Simulation summary

| crystal | space group | system | method | remark | result | measured |
|---|---|---|---|---|---|---|
| hexagonal Ti4CdSiC2 | P-6m2 | on the lattice of Ti4InSiC2 | GGA-PBEsol | - | elastic constant C33 277.9 GPa; elastic constant C44 81.80 GPa; Poisson's ratio (Voigt–Reuss–Hill average) 0.234; longitudinal sound velocity v_l (polycrystalline) 7.097 km s⁻¹; transverse elastic wave velocity in the polycrystal 4.183 km s⁻¹; elastic Debye temperature θ_D 577.8 K | - |
| trigonal InSiO3 | P-31m | -2% uniaxial strain along [1-100] | TPSSh | - | calculated bandgap energy 3.0 eV | - |
| orthorhombic LiCN | Pnma | +2.4% shear strain between [001] and [010] | TM | - | electron band mass 1.41 m_e | - |
| tetragonal ZnGaAlS4 | I-4 | +2.4% biaxial strain in the (001) plane, other dimensions held | PBEsol+D3(BJ) | - | hole effective mass (harmonic mean over directions) 0.599 m_e | - |
| monoclinic FeWS2Se2 | C2/m | on the lattice of SnWS2Se2 | r²SCAN+rVV10 | - | DOS within ~0.2 eV of E_F 0.591 states/eV per atom; largest on-site spin moment 3.567 μB | - |
| monoclinic TiSSe | C2 | I212121 order | GGA-PBEsol | - | volume per atom 26 Å^3/atom | - |
| monoclinic Ni7Cu2 | C2/m | - | EAM (force field) | without LO-TO splitting | highest Γ-point phonon frequency 287 1/cm | - |
| TiSiP | P4/nmm | - | GGA-PBEsol | without LO-TO splitting | highest Γ-point phonon frequency 462 1/cm | - |
| trigonal La2Y3ScS9 | P3m1 | - | SevenNet-0+D3(BJ) (machine-learned potential) | - | B_0 69 GPa | - |
| monoclinic Al2Ge2O7 | C2/m | at 9 GPa | r²SCAN | doubtful | hole effective mass (harmonic mean over directions) 1.734 m_e | - |
| tetragonal TaZrTi2O8 | P422 | - | DFT-LDA | - | net spin moment 0.1 Bohr magnetons per atom | - |
| HfTaNbN3 | P3m1 | - | PET-OMat-S (machine-learned potential) | - | volume per atom 11 Å^3/atom | - |
| monoclinic BaSrPb4 | P2/m | - | r²SCAN | - | volume per atom 37 Å^3/atom | - |
| cubic TiAg2Al | Fm-3m | - | HISS | without LO-TO splitting | highest Γ-point phonon frequency 238 1/cm | - |
| tetragonal YbScRh2Te2 | P-4m2 | -1% biaxial strain in the (001) plane | PET-OMat-S (machine-learned potential) | - | strain energy 2.526 meV per atom; avg. in-plane stress (+ = tension) -1.893 GPa | - |
| trigonal BaZrV2O8 | P-3m1 | - | r²SCAN | - | median photon energy of the optical transitions 7.075 eV | - |
| orthorhombic ScZr2As | Cmcm | - | r²SCAN | - | volume per atom 21 Å^3/atom | - |
| trigonal Ta2W7 | P-3m1 | - | MS2 | - | DOS within ~0.2 eV of E_F 0.339 states/eV per atom | - |
| rhombohedral Zr2BiAs | R-3m | - | RPA@r²SCAN | - | formation energy -0.8 eV atom⁻¹ | - |
| tetragonal Y2CrPt3Si4 | P-4m2 | - | r²SCAN | - | DOS within ~0.2 eV of E_F 0.348 states/eV per atom; spin polarization P close to the Fermi level -7.97 %; polycrystalline shear modulus in the Voigt-Reuss-Hill approximation 64.45 GPa; VRH-averaged elastic modulus E 169.5 GPa; elastic constant C11 228.0 GPa; elastic constant C12 97.87 GPa | - |
| hexagonal Ga2CuAgO4 | P-6m2 | - | r²SCAN | - | B_0 169 GPa | - |
| In3GaS4 | Cm | - | DFT-LDA | - | calculated bandgap energy 0.7 eV | - |
| CaCu4In | F-43m | - | r²SCAN | - | length of lattice vector a 7.196 Å; mass per unit volume 7.291 g/cm3; average nearest-neighbor distance ⟨d_NN⟩ 2.681 Å; minimum distance from In to its nearest neighbors 2.982 Å; maximum first-shell bond length around indium 3.116 Å | - |
| LiNbIrAl | P4/nmm | - | PBEsol+DMFT | - | largest lasting magnetic moment of any d shell in the paramagnetic regime 0.106 μB; largest instantaneous d-shell magnetic moment 1.730 μB; quasiparticle mass renormalisation 1.084 | - |
| Fe3N | P6322 | spins parallel | vdW-DF2 | - | net spin moment 1.5 Bohr magnetons per atom | Fe3N (P6322): saturation moment per atom 1.5 μB (spontaneous magnetisation) |
| tetragonal Mn2Ir2Co2GaSi | P-4m2 | +0.75% biaxial strain in the (001) plane | GGA-PBEsol | - | volume per atom 12 Å^3/atom | - |
| orthorhombic PdNiPtSi2 | Pmc2_1 | -1.2% biaxial strain in the (100) plane | r²SCAN | - | DOS within ~0.2 eV of E_F 0.134 states/eV per atom; strain energy 2.031 meV per atom; avg. in-plane stress (+ = tension) -2.034 GPa | - |
| rhombohedral Ta2W3 | R-3m | -3% uniaxial strain along [0001] | MACE-MPA-0 (machine-learned potential) | - | volume per atom 17 Å^3/atom | - |
| Zr4PtCu | I422 | - | GGA-PBEsol | - | volume per atom 19 Å^3/atom | - |
| tetragonal Ta4AlW5 | P4/mmm | +2.4% biaxial strain in the (100) plane, other dimensions held | MACE-MPA-0 (machine-learned potential) | - | strain energy 33.43 meV per atom; avg. in-plane stress (+ = tension) 12.57 GPa | - |
| SnAu2SbBi2 | Cm | at 4 GPa | r²SCAN | doubtful: the k-mesh, or the interpolation on it, may be too coarse | DOS within ~0.2 eV of E_F 0.330 states/eV per atom | - |
| tetragonal Ta5VCr2 | I4/mmm | +4.5% biaxial strain in the (110) plane | AM05 | - | DOS within ~0.2 eV of E_F 1.222 states/eV per atom | - |